PBE0 predicts that Hg2 Mg1 S2 Se4 Zn3 (Cm, no. 8) has a calculated minimum vertical band gap of 2.092 eV.
GW (G0W0 from HSE06) gives Ga2AlN3 (P3m1) (+1% biaxial strain in the (0001) plane) a calculated minimum vertical band gap of 4.317 eV. Experiment gives Ga2AlN3 (alloy, P63mc) a band gap of 4.09 eV (film, photoluminescence peak).
r²SCAN predicts that S2 Se1 Sn7 Te4 (R3m, no. 160) has a calculated minimum vertical band gap of 0.288 eV.
HSE gives Mo2 O8 Pb1 Sr1 (I-4, no. 82) (with the lattice vectors of CaPbMo₂O₈) a calculated minimum vertical band gap of 4.423 eV and a directional harmonic mean hole mass ⟨1/mh*⟩⁻¹ of 1.679 m_e.
HSE06+D3 gives C6H6N2O2 (Pna21) a calculated minimum vertical band gap of 3.804 eV.
r²SCAN+D3(BJ) gives trigonal Se (P3121) a calculated minimum vertical band gap of 1.271 eV. Measurements on it find a smallest direct gap of 1.95 eV (at an unstated temperature).
LDA predicts that Au2 Bi1 K4 P1 (Amm2, no. 38) (-1% uniaxial strain parallel to [100]) has a calculated minimum vertical band gap of 0.902 eV.
HSE gives Al3 Ga1 N7 Sc3 (R3m, no. 160) (+1% uniaxial strain parallel to [1-100]) a calculated minimum vertical band gap of 3.131 eV.
DD-RSH-CAM gives Cl6 Li2 Rb1 Sb1 (R-3, no. 148) a calculated minimum vertical band gap of 5.540 eV.
r²SCANh gives NaCu2VS4 (P-42m) (+2.4% uniaxial strain along [110], other dimensions held) a calculated minimum vertical band gap of 2.006 eV.
HSE06+D3 gives C4 O2 Se4 (P2₁/c, no. 14) (ε_biax = +1.5% in the (010) plane) a calculated minimum vertical band gap of 3.573 eV, a directional harmonic mean hole mass ⟨1/mh*⟩⁻¹ of 4.000 m_e, a ΔE vs. the undeformed cell of 0.551 meV/atom and an average in-plane stress (σxx + σyy)/2 (tensile > 0) of 0.354 GPa.
HSE06+D3(BJ) gives As1 F1 O1 (P2₁, no. 4) (ε_biax = +0.5% in the (010) plane) a calculated minimum vertical band gap of 5.662 eV.
PBE0 gives Mg3 S2 Te1 (P-3m1, no. 164) (-3% uniaxial strain parallel to [11-20]) a calculated minimum vertical band gap of 2.253 eV.
HSE predicts that ordered Mg₀.₂₅Zn₀.₇₅O (Pmc2₁, no. 26) (shear strain of +4.5% between the [010] and [001] directions) has a calculated minimum vertical band gap of 3.014 eV. As measured, Mg0.25Zn0.75O (alloy, wurtzite, P63mc) has a band gap of 3.8 eV (film, 300 K, optical absorption).
CAM-B3LYP predicts that C₁₀H₁₄O₄Pt (P-1, no. 2) has a calculated minimum vertical band gap of 6.743 eV.
vdW-DF-cx gives Ba2 Bi2 O7 (C2/m, no. 12) a calculated minimum vertical band gap of 1.206 eV.